Computed values

Sr2LaNbO6 (R-3), on the lattice of Ba2LaNbO6 | hybrid DFT (HSE06) | calculated band gap E_g 4.68 eV
MoN2 (P-6m2, hexagonal) | hybrid DFT (HSE06) | calculated band gap E_g 1.39 eV
KSnS3 (P-1) | DFT (PBEsol) | calculated band gap E_g 1.35 eV
Au2AsPO8 (C2) | DFT-LDA | calculated band gap E_g 1.84 eV
GaIn5As2P4 (C2, monoclinic) | hybrid DFT (HSE06) | calculated band gap E_g 1.15 eV
AlIn3As4 (P3m1, trigonal) | HISS+SOC | calculated band gap E_g 1.14 eV
V2Si (I4/mcm, tetragonal) | HSE03 | calculated band gap E_g 0.00 eV
Bi4Sr4Rb3K (I4mm, tetragonal), (001)-plane biaxial strain: +2.4% | hybrid DFT (HSE06) | calculated band gap E_g 1.06 eV
NaHClBr (Cm, monoclinic), (100)-plane biaxial strain: -0.75% | DFT (PBEsol) | calculated band gap E_g 4.59 eV
Zn3BeSe4 (Pm, monoclinic), (010)-plane biaxial strain: +2.4% | MGGAC | calculated band gap E_g 2.89 eV
HgCd2SSe2 (P3m1, trigonal) | HISS+SOC | calculated band gap E_g 1.13 eV
Al2Ga5P4As3 (R3m, rhombohedral) | hybrid DFT (HSE06) | calculated band gap E_g 1.96 eV
HfY2O5 (Cmcm, orthorhombic), at the lattice parameters of La2HfO5 | HSEsol+SOC | calculated band gap E_g 5.19 eV
cinnabar-type CdTe, +1% axial strain along [1-100] at fixed cross-section | TASK | calculated band gap E_g 1.12 eV; vs measured: unstrained CdTe (β, F-43m): band gap = 1.44 eV (300 K)
Ti3SnO8 (C222) | RS-DDH | calculated band gap E_g 4.04 eV
RbBe2F5 (C2), +4.5% shear strain between [001] and [010] | DFT-LDA | calculated band gap E_g 6.90 eV
InAl5GaP4Sb3 (Cm) | DD-r2SCANH | calculated band gap E_g 1.07 eV
V2ZnO6 (C2, monoclinic), (100)-plane biaxial strain: -0.75% | B3LYP | calculated band gap E_g 4.39 eV; vs measured: unstrained V2ZnO6 (C2/m): band gap = 2.09 eV (powder, diffuse reflectance)
HfTi2SiO8 (Imm2) | DFT-LDA | calculated band gap E_g 1.66 eV
Cd3SSe2 (P3m1) | revM11 | calculated band gap E_g 5.96 eV
Pb2ScNaO6 (R3, rhombohedral), (10-10)-plane biaxial strain: -0.5% | HSE12s | calculated band gap E_g 2.15 eV
Sr2ScAlO6 (Fm-3m) | OFR2 | calculated band gap E_g 0.00 eV
Zn2Pb3SeTe4 (R3m, rhombohedral) | DFT (PBEsol) | calculated band gap E_g 0.38 eV
Al2GaNiRh2Ti3 (Amm2, orthorhombic) | BLYP | calculated band gap E_g 0.00 eV
Zn2CdMgTe4 (R3m, rhombohedral) | optB88-vdW | calculated band gap E_g 0.80 eV
Si5GeSn4 (R3m), at 1 GPa | DFT (r2SCAN) | calculated band gap E_g 0.00 eV
TaLaAs (P4/nmm, tetragonal), at the lattice parameters of LaZrAs | DFT (r2SCAN) | calculated band gap E_g 0.00 eV
Sn2ZrS4Se2 (P3m1, trigonal), uniaxial strain ε = -3% along [11-20] | DFT-LDA | calculated band gap E_g 0.20 eV
Cu4Ca2Te3Se (Cm, monoclinic), at 6 GPa | hybrid DFT (HSE06) | calculated band gap E_g 1.79 eV
Cu2SiSe3 (Cmc21, orthorhombic) | hybrid DFT (HSE06) | calculated band gap E_g 1.74 eV
TeO2 (Fdd2, orthorhombic), +2% axial strain along [010] at fixed cross-section | HSEsol | calculated band gap E_g 4.28 eV; vs measured: unstrained TeO2 (α, P41212): optical gap = 3.75 eV
Mo2HfO8 (P-3m1, trigonal), (0001)-plane biaxial strain: -3.6% | rVV10 | calculated band gap E_g 3.18 eV